| formula | space group | theory | volume [Å^3/atom] | experimental value |
|---|---|---|---|---|
| HgTe | P-3m1 | r2SCAN+rVV10 | 34 | HgTe (F-43m): volume 33.70 Å³/atom (diffraction) |
| LiPaUO6 | C2/m | r²SCAN | 12 | - |
| AlMoO4F | C2/c | HSE06 | 14 | - |
| La2ScNiPt2C4 | Pm | r²SCAN | 16 | - |
| Au2RuO6 | C2/m | r²SCAN | 14 | - |
| NbCoOs | Imma | r²SCAN | 14 | - |
| FeCrO3 | C2/m | r2SCAN+U | 11 | - |
| Pd3InSi4 | C2/m | r²SCAN | 17 | - |
| CuVF4 | P21/c | r2SCAN+U | 12 | - |
| Ca3RuInP4 | P-4m2 | r²SCAN | 22 | - |
| YGeO3 | P21/c | r²SCAN | 14 | - |
| Ni3O4 | Cmmm | r2SCAN+U | 10 | - |
| Sc4Nb2C3O3 | P-3m1 | r²SCAN | 11 | - |
| B2AsP | I-42d | r²SCAN | 13 | - |
| ordered Sn0.5Ge0.5Te | R-3m | r2SCAN+rVV10 | 30 | - |
| CuNiFeKrS4 | C2/m | r2SCAN+rVV10 | 20 | - |